First-principles data

When Sr₂IrPtSi₂ (P4̄m2) (+3.6% shear strain between [100] and [001]) is calculated with mBEEF, the calculated electronic band gap is 0.00 eV.
Measurements on unstrained AuIn2 (Fm-3m) find a band gap of 0 eV (a metal, no gap). We ran DFT-r2SCAN on AuIn₂ (Fm3̄m) (+3.6% shear strain between [001] and [110]) and found that its calculated electronic band gap is 0.00 eV.
When RuB (Immm) is calculated with WC, the mean density of states in a window of roughly ±0.2 eV centred on EF is 0.306 states/eV per atom and the Fermi velocity averaged over the Fermi surface is 6.212 10⁵ m/s.
We ran M06-SX on Cr3GaTiSe8 (R3m) (spins up-up-down) and found that its magnetic moment per atom is 0.23 μB per atom.
When Ca₂SnTe₃ (P3̄m1) is calculated with DFT-HSE06, the incompressibility is 41 GPa.
When InGaAl₂N₄ (P3m1) is calculated with DFT-PBEsol, the lattice parameter along the a axis is 3.226 angstrom, the c is 10.55 angstrom, the mass per unit volume is 5.144 g/cm³ and the mean nearest-neighbour (NN) spacing is 1.929 angstrom.
Experiment gives PbO (phase not stated) a band gap of 2.0 eV (indirect). We ran DFT (LDA) on PbO (P6₃mc) and found that its calculated electronic band gap is 1.57 eV.
We ran DFT-r2SCAN on TiNi₂Si₆ (P3̄m1) and found that its mean density of states in a window of roughly ±0.2 eV centred on EF is 0.360 states/eV per atom.
In the lab, unstrained ZnO (P63mc) shows a volume of 11.90 Å³/atom (298 K, diffraction). When ZnO (P3m1) (+1.2% uniaxial strain along [11-20]) is calculated with PET-MAD-S 1.6 (machine-learned potential), the atomic volume is 11.8 Å^3/atom.
When V₂MoO₆ (P3̄1m) is calculated with MACE-MPA-0 (machine-learned potential) (remark: without LO-TO splitting), the highest phonon wavenumber at q = 0 (without LO–TO splitting) is 443 cm^-1.
We ran rev-vdW-DF2 on BI₃ (P6₃/m) (at 2 GPa) and found that its calculated direct band gap is 2.338 eV.
When CmO₂ (Fm3̄m) is calculated with DFT-PBEsol, the atomic volume is 12.8 Å^3/atom.
When Na₃NbSe₂Te₂ (Fmm2) is calculated with r2SCAN+rVV10+SOC, the calculated direct band gap is 0.927 eV.
When Ti4TaC5 (I4/m) (at 5 GPa) is calculated with r2SCAN+SOC, the mean density of states in a window of roughly ±0.2 eV centred on EF is 0.197 states/eV per atom.
When Fe₂Pd₃Pt₂Ni (Amm2) (-4.5% uniaxial strain along [010], other dimensions held) is calculated with DFT-PBEsol (remark: doubtful), the E_strain is 38.43 meV/atom.
When CdMoF₆ (R3̄) is calculated with DFT-r2SCAN, the atomic volume is 14.7 Å^3/atom.